Calculated properties

With DFT-PBEsol, we obtain for Bi1 S4 Sb1 Y4 [P4/mmm] (remark: without LO-TO splitting) a highest-frequency Γ mode without LO–TO splitting of 340 1/cm.

Calculations on Ge3 Hf3 O18 Y4 [Cm] with MACE-MPA-0 (machine-learned potential) yield a cell volume per atom of 13.0 Å^3/atom.

With DFT-HSE06, we obtain for In4 Li1 Y5 [P4/mmm] (at 4 GPa) a calculated bandgap of 0.00 eV.

Calculations on C18H8N4O2 [C2/m] (at 1 GPa) with DFT-r2SCAN yield a harmonic average of the effective mass of holes over crystal directions of 1.768 m_e.

Calculations on Tl-2212 (Ba2CaCu2Tl2O8) (at 12 GPa) with DFT-PBEsol yield a cell volume per atom of 13.1 Å^3/atom. In the lab, Ba2CaCu2Tl2O8 (I4/mmm) at ambient pressure shows a volume of 14.52 Å³/atom (diffraction).

With DFT-HSE06, we obtain for Ag1 Cu3 Rh2 [P4/mmm] a near-Fermi-level density of states (DOS, window half-width ≈ 0.2 eV) of 0.457 states/eV per atom, a spin polarisation near the Fermi level of -47.21 % and a highest spin moment of any atom of 1.165 Bohr magnetons.

With r2SCAN+D3(BJ), we obtain for oxygen [P4_12_12] (at 2 GPa) a highest spin moment of any atom of 0.835 Bohr magnetons.

With DFT-PBEsol, we obtain for Pb2Zn5S7 [R3m] a formation energy of -0.65 eV per atom.

Calculations on CuAu-ordered copper gallium sulfide [P-4m2] with MS0 yield a formation energy of -0.58 eV per atom.

Calculations on Cd6 S3 Te4 Zn1 [R3m] with PET-MAD-S 1.6 (machine-learned potential) yield a cell volume per atom of 29.8 Å^3/atom.

With DFT-PBEsol, we obtain for Co4 Ga3 Ge1 [R3] a near-Fermi-level density of states (DOS, window half-width ≈ 0.2 eV) of 0.846 states/eV per atom, a spin polarisation near the Fermi level of -16.35 % and a highest spin moment of any atom of 0.560 Bohr magnetons.

With rev-vdW-DF2, we obtain for trigonal Ge2Bi2Te5 (-0.8% biaxial strain in the (0001) plane) (remark: doubtful) an electron effective mass of 0.10 m_e.

Calculations on silver aluminate [P6_3/mmc] (+2.25% shear strain between [0001] and [11-20]) with HSE06+BSE yield a 589 nm refractive index with excitonic contributions included of 2.474.

With vdW-DF, we obtain for O4 Si1 W1 [I4_1md] (I41md order) a calculated bandgap of 0.47 eV.

With HSE06+D3(BJ), we obtain for C10H8Cl2AuI2N2 [P-1] (remark: doubtful: a missing or small moment may come from starting with too little spin, or none) a near-Fermi-level density of states (DOS, window half-width ≈ 0.4 eV) of 0.104 states/eV per atom.

With SevenNet-l3i5 (machine-learned potential), we obtain for TaNbNi [Fmmm] a G_Hill of 42.47 GPa, a Young's modulus (Voigt–Reuss–Hill average) of 119.4 GPa, a Hill-averaged Poisson ratio of 0.405, a polycrystalline longitudinal sound velocity of 4.788 km s⁻¹, a transverse wave speed c_T in a polycrystalline solid of 1.911 km s⁻¹ and a Debye temperature Θ_D from the average sound velocity of 256.7 K.